Q: What does r2SCAN give for the (0001) surface plane of akimotoite (magnesium metasilicate) (R-3) (9.1-Å-thick slab)?
A: The VBM depth below vacuum is 5.20 eV.

Q: What does PBEsol give for the (110) surface plane of monoclinic elemental silicon (C2/m) (d_slab = 10.2 Å, hydrogen termination)?
A: The VBM depth below vacuum is 4.84 eV.

Q: What does PBE give for the (010) surface plane of monoclinic hafnium zirconate (P21/c) (9.8-Å-thick slab)?
A: The VBM depth below vacuum is 7.62 eV.

Task: estimate the r2SCAN result for the (110) surface of zinc-blende GaAs (F-43m) (8.0 Å film).
Answer: VBM depth below vacuum 5.21 eV
As measured, it has an ionisation energy of 5.48 eV (single crystal, (110) face, 1x1 surface).

Q: What does r2SCAN+rVV10 give for a freestanding sheet of monoclinic SnPtS2Se2 (Pm) (2-layer) (remark: doubtful)?
A: The VBM depth below vacuum is 5.48 eV.

Q: What does PBEsol give for the (001) surface of KF (Fm-3m) (13.5 Å film)?
A: The VBM depth below vacuum is 6.07 eV.
In experiments on KF (Fm-3m), the ionisation energy is 10.44 eV (photoelectric threshold).

Q: What does WC give for the (010) surface plane of monoclinic InGa2Al3As6 (Cm) (6.1-Å-thick slab)?
A: The VBM depth below vacuum is 5.18 eV.

Q: What does r2SCAN give for the (11-20) surface plane of rhombohedral In2Ga2AlP5 (R3m) (6.0-Å-thick slab)?
A: The VBM depth below vacuum is 5.64 eV.

Task: estimate the PBE+D3(BJ) result for a freestanding sheet of monoclinic AgSbBr4 (P2/m) (1-layer).
Answer: VBM depth below vacuum 5.99 eV

Task: estimate the PBEsol result for the (11-20) surface plane of trigonal MgHgO2 (P3m1) (10.1-Å-thick slab).
Answer: VBM depth below vacuum 6.50 eV

Q: What does PBEsol give for the (001) surface plane of orthorhombic SrCuO2 (Cmcm) (7.8-Å-thick slab)?
A: The VBM depth below vacuum is 3.97 eV.

Q: What does HSE06 give for the (111) surface of Cu2O (Pn-3m) (7.5 Å film)?
A: The VBM depth below vacuum is 5.79 eV.
As measured, the (111) surface of Cu2O (Pn-3m) has an ionisation energy of 5.78 eV ((111) face, 90 K, 6 eV laser photoemission).